- CdAs in Pbca: r2SCAN+rVV10, averaged at 300 K average hole effective mass 0.35 m0
- ZnIn2S4 in P63mc: HSE06+D3 volume per atom 22.1 Å3/atom [experimental value: volume = 22.63 Å³/atom (diffraction)]